r2SCAN meta-GGA predicts that Ac2O2(CN2) (space group P-3m1) has a volume per atom of 18.3 Å³ per atom. r2SCAN meta-GGA predicts that ordered W0.875Mo0.125 (space group Im-3m) has a volume per atom of 15.9 Å³ per atom. r2SCAN meta-GGA gives ScTi2 (space group Cmcm) a volume per atom of 19.7 Å³ per atom. r2SCAN meta-GGA gives Ag2Ge4La3Pt2 (space group Immm) a volume per atom of 22.1 Å³ per atom. r2SCAN+U+rVV10 predicts that Cl7Rb3W (space group P4/mbm) has a volume per atom of 29.8 Å³ per atom. r2SCAN+U gives Cs5O6Pu (space group C2/m) a volume per atom of 23.5 Å³ per atom. r2SCAN meta-GGA predicts that NPThZn (space group R-3m) has a volume per atom of 18.2 Å³ per atom. r2SCAN meta-GGA predicts that Co2La5 (space group C2/c) has a volume per atom of 28.6 Å³ per atom. r2SCAN+rVV10 gives Ag2AsSnTe4 (space group P2/m) a volume per atom of 26.2 Å³ per atom. r2SCAN+U predicts that FeO8RbRu2 (space group C2/m) has a volume per atom of 16.2 Å³ per atom. r2SCAN+U gives B2Ba2CoO6 (space group C2/m) a volume per atom of 12.6 Å³ per atom. r2SCAN meta-GGA gives MgSc3 (space group P4/mmm) a volume per atom of 24.4 Å³ per atom. r2SCAN meta-GGA gives BaPu(PO4)2 (space group C2/m) a volume per atom of 15.3 Å³ per atom. r2SCAN meta-GGA gives Cs2H9Tc (space group P-62m) a volume per atom of 15.9 Å³ per atom. r2SCAN meta-GGA predicts that FeGa3Hf4 (space group Pmm2) has a volume per atom of 18.1 Å³ per atom. r2SCAN meta-GGA predicts that NiPd2Sc3 (space group P4/mmm) has a volume per atom of 17.1 Å³ per atom. r2SCAN meta-GGA gives Nb2O8Te (space group C2/m) a volume per atom of 14.2 Å³ per atom. r2SCAN meta-GGA gives Nb5GaP2 (space group I4/mcm) a volume per atom of 16.0 Å³ per atom. r2SCAN+rVV10 predicts that Mn(C3H6O)2(SCN)2 (space group P-1) has a volume per atom of 11.3 Å³ per atom. Experimentally, Mn(C3H6O)2(SCN)2 (P-1) has a volume of 12.28 Å³/atom (298 K, diffraction). r2SCAN meta-GGA predicts that F8O5Y6 (space group P2_1/c) has a volume per atom of 13.1 Å³ per atom. r2SCAN meta-GGA gives Cu3Ni (space group P4/mmm) a volume per atom of 11.1 Å³ per atom. r2SCAN meta-GGA gives Cr2PdSe4 (space group Fd-3m) a volume per atom of 20.7 Å³ per atom. r2SCAN meta-GGA gives Co2Ga2La (space group I4/mmm) a volume per atom of 17.8 Å³ per atom. r2SCAN meta-GGA gives K3MgNp2O9 (space group P-3m1) a volume per atom of 14.3 Å³ per atom. r2SCAN meta-GGA predicts that Ba4Sr8Ca (space group R-3m) has a volume per atom of 57.1 Å³ per atom. r2SCAN+rVV10 predicts that KAg3VSe4 (space group P-43m) has a volume per atom of 28.2 Å³ per atom. r2SCAN+U gives Cu2F7Rb3 (space group I4/mmm) a volume per atom of 15.5 Å³ per atom. r2SCAN+rVV10 gives K2PuScTe4 (space group P2/m) a volume per atom of 34.4 Å³ per atom. r2SCAN meta-GGA gives EuAl2CmO6 (space group Imm2) a volume per atom of 10.5 Å³ per atom. r2SCAN+U predicts that CrF6H2K (space group C2/c) has a volume per atom of 13.0 Å³ per atom. r2SCAN meta-GGA predicts that CaNNiSi (space group P4/nmm) has a volume per atom of 13.9 Å³ per atom. r2SCAN meta-GGA predicts that In3Mg2 (space group R-3m) has a volume per atom of 23.9 Å³ per atom.